DFT results

Measurements on SnSe (Fm-3m) at ambient pressure find a volume of 27.27 Å³/atom (diffraction).
Task: estimate the r2SCAN+rVV10 result for tin selenide (SnSe) (space group Fmm2, No. 42) (at 2 GPa).
Answer: average volume per atom 26.8 Å3/atom

Q: What does HISS give for SrAg4P2 (space group R-3m) (remark: without LO-TO splitting)?
A: The maximum zone-center phonon frequency (no LO-TO splitting) is 242 cm⁻¹.

Task: estimate the GGA-PBEsol result for the Hf-Ti-Mo-Pt compound Hf3TiMo2Pt2 (space group I4mm, No. 107).
Answer: theoretical band-gap energy 0.00 eV

Task: estimate the GGA-PBEsol result for the Ru-Ni compound Ru5Ni (space group P-6m2, No. 187).
Answer: D(E) averaged from about 0.2 eV below to about 0.2 eV above E_F 0.960 states/eV per atom, Hill-averaged shear modulus G_H 174.6 GPa, Hill-averaged Young's modulus 443.3 GPa, elastic stiffness constant C11 572.3 GPa, elastic stiffness constant C12 202.5 GPa and elastic stiffness constant C13 183.4 GPa